[DFT-r2SCAN] FePd (iron palladium) [C2/m]: maximum local magnetic moment = 3.22 Bohr magnetons, saturation magnetization = 1.44 T, absolute value of the spin polarization at EF = 60 %, energy gain of the FM state over the most stable alternative spin configuration = 39 meV per magnetic atom; vs expt.: FePd (CuAu type, P4/mmm): ordered moment 2.9 μB (for Fe, ordered state); FePd (P4/mmm): saturation magnetisation 1.382 T
[DFT-r2SCAN] Tl₁₂Ru₁₂O₄₁ [I-4m2] (remark: the magnetic order is undecided): maximum local magnetic moment = 1.11 Bohr magnetons, saturation magnetization = 0.00 T, energy gain of the FM state over the most stable alternative spin configuration = -33 meV per magnetic atom
[r²SCAN+rVV10] Pd₃₃Se₄ [Amm2] (remark: the magnetic order is undecided): maximum local magnetic moment = 0.45 Bohr magnetons, saturation magnetization = 0.16 T, absolute value of the spin polarization at EF = 55 %, energy gain of the FM state over the most stable alternative spin configuration = 0.0 meV per magnetic atom
[r²SCAN+rVV10] Co₂CuIn₇ [I4/mmm]: maximum local magnetic moment = 1.26 Bohr magnetons, saturation magnetization = 0.00 T, absolute value of the spin polarization at EF = 0.00 %, energy gain of the FM state over the most stable alternative spin configuration = -29 meV per magnetic atom
[DFT-r2SCAN] ScZr₃Mn₂Al₆ [P3m1]: maximum local magnetic moment = 3.48 Bohr magnetons, saturation magnetization = 0.00 T, absolute value of the spin polarization at EF = 0.00 %, energy gain of the FM state over the most stable alternative spin configuration = -54 meV per magnetic atom
[DFT-r2SCAN] NbVC₂ [R-3m] (remark: the magnetic order is undecided): maximum local magnetic moment = 0.32 Bohr magnetons, saturation magnetization = 0.00 T, absolute value of the spin polarization at EF = 0.00 %, energy gain of the FM state over the most stable alternative spin configuration = -1 meV per magnetic atom
[r²SCAN+U+rVV10] Li2Ni4O5 [P-3m1]: maximum local magnetic moment = 1.67 Bohr magnetons, saturation magnetization = 0.00 T, energy gain of the FM state over the most stable alternative spin configuration = -81 meV per magnetic atom
[r²SCAN+U+rVV10] VF4 [P21/c]: maximum local magnetic moment = 0.75 Bohr magnetons, saturation magnetization = 0.00 T, energy gain of the FM state over the most stable alternative spin configuration = -6 meV per magnetic atom
[DFT-r2SCAN] Ni₃Ir₂Cu₂Pb [P4/nmm] (remark: the magnetic order is undecided): maximum local magnetic moment = 0.39 Bohr magnetons, saturation magnetization = 0.00 T, absolute value of the spin polarization at EF = 0.00 %, energy gain of the FM state over the most stable alternative spin configuration = -1 meV per magnetic atom
[r²SCAN+U] NaMo₂(PO₄)₃ [C2]: maximum local magnetic moment = 1.12 Bohr magnetons, saturation magnetization = 0.00 T, energy gain of the FM state over the most stable alternative spin configuration = -4 meV per magnetic atom
[r²SCAN+U] Co₂Ge₃SbO₁₂ [P2₁]: maximum local magnetic moment = 0.86 Bohr magnetons, saturation magnetization = 0.00 T, energy gain of the FM state over the most stable alternative spin configuration = -7 meV per magnetic atom
[r²SCAN+rVV10] Lu₂Y₅Ni₂ [C2/c] (remark: the magnetic order is undecided): maximum local magnetic moment = 0.40 Bohr magnetons, saturation magnetization = 0.07 T, absolute value of the spin polarization at EF = 8 %
[DFT-r2SCAN] CsPd₂Rh₂O₈ [Cmcm] (remark: the magnetic order is undecided): maximum local magnetic moment = 0.26 Bohr magnetons, saturation magnetization = 0.05 T, absolute value of the spin polarization at EF = 100 %, energy gain of the FM state over the most stable alternative spin configuration = 0.0 meV per magnetic atom
[DFT-r2SCAN] NaCu₃O₄ [Pm-3n] (remark: the magnetic order is undecided): maximum local magnetic moment = 0.27 Bohr magnetons, saturation magnetization = 0.00 T, absolute value of the spin polarization at EF = 0.00 %, energy gain of the FM state over the most stable alternative spin configuration = -3 meV per magnetic atom
[DFT-r2SCAN] Fe₃NiAl₄ [P4/mmm]: maximum local magnetic moment = 2.32 Bohr magnetons
[r²SCAN+U] KGdZn₆Ni₁₂O₃₂ [Cm] (remark: the magnetic order is undecided): maximum local magnetic moment = 6.79 Bohr magnetons, saturation magnetization = 0.15 T, energy gain of the FM state over the most stable alternative spin configuration = 0.0 meV per magnetic atom
[DFT-r2SCAN] La₄SnSb₂ [I-42d] (remark: the magnetic order is undecided): maximum local magnetic moment = 0.16 Bohr magnetons, saturation magnetization = 0.08 T, absolute value of the spin polarization at EF = 15 %, energy gain of the FM state over the most stable alternative spin configuration = 1 meV per magnetic atom
[r²SCAN+U] CoGe₂O₆ [P4₂/mnm]: maximum local magnetic moment = 0.89 Bohr magnetons, saturation magnetization = 0.00 T, energy gain of the FM state over the most stable alternative spin configuration = -5 meV per magnetic atom
[DFT-r2SCAN] D019 Fe₃Sn [P6₃/mmc]: maximum local magnetic moment = 2.78 Bohr magnetons, saturation magnetization = 1.64 T, absolute value of the spin polarization at EF = 32 %, energy gain of the FM state over the most stable alternative spin configuration = 49 meV per magnetic atom; vs expt.: ordered moment 2.2 μB (for Fe, saturation magnetisation), saturation magnetisation 1.48 T (300 K)
[DFT-r2SCAN] Zn10GaTi12N24 [P1] (remark: the magnetic order is undecided): maximum local magnetic moment = 0.47 Bohr magnetons, saturation magnetization = 0.02 T
[DFT-r2SCAN] TaMn2Al5 [I4/mmm]: maximum local magnetic moment = 2.76 Bohr magnetons, saturation magnetization = 0.51 T, absolute value of the spin polarization at EF = 18 %, energy gain of the FM state over the most stable alternative spin configuration = 21.4 meV per magnetic atom
[DFT-r2SCAN] K2NiF4-type Pr₂NiO₄ (remark: 4f moments left out): maximum local magnetic moment = 1.50 Bohr magnetons, saturation magnetization = 0.00 T, energy gain of the FM state over the most stable alternative spin configuration = -212 meV per magnetic atom
[DFT-r2SCAN] CrAlSi [Fdd2]: maximum local magnetic moment = 1.14 Bohr magnetons, saturation magnetization = 0.31 T, absolute value of the spin polarization at EF = 100 %, energy gain of the FM state over the most stable alternative spin configuration = 33 meV per magnetic atom
[r²SCAN+rVV10] Sr₉B₈O₂N₁₂S₅ [C2]: maximum local magnetic moment = 0.28 Bohr magnetons, saturation magnetization = 0.00 T, energy gain of the FM state over the most stable alternative spin configuration = -67 meV per magnetic atom